Calculated properties

MgNaRb2Cl5 (space group Cmc21) / r²SCAN+rVV10 / average volume per atom: 27 Å^3/atom
Al4Zn3AgLa2 (space group P-4m2) / r2SCAN / average volume per atom: 20 Å^3/atom
Al7U4Si5 (space group I4/mmm) / r2SCAN / average volume per atom: 18 Å^3/atom [experiment: volume = 18.30 Å³/atom (293 K, diffraction)]
RuCoSr3O6 (space group C2/c) / r²SCAN+U / average volume per atom: 14 Å^3/atom
Mg7La4Si6 (space group C2/m) / r2SCAN / average volume per atom: 23 Å^3/atom
Zn3Ag8Ca3 (space group Immm) / r2SCAN / average volume per atom: 21 Å^3/atom
TiW3Fe8 (space group P3m1) / r2SCAN / average volume per atom: 13 Å^3/atom
BeB12C2 (space group R-3m) / r2SCAN / average volume per atom: 7 Å^3/atom
Fe2SnP3O12 (space group R-3c) / r²SCAN+U / average volume per atom: 13 Å^3/atom
Au9Pd3Ba (space group C2/m) / r2SCAN / average volume per atom: 19 Å^3/atom
Sr3IO7 (space group Cm) / r2SCAN / average volume per atom: 15 Å^3/atom
ε-titanium dihydride / r2SCAN / average volume per atom: 7 Å^3/atom [experiment: volume = 7.25 Å³/atom (diffraction)]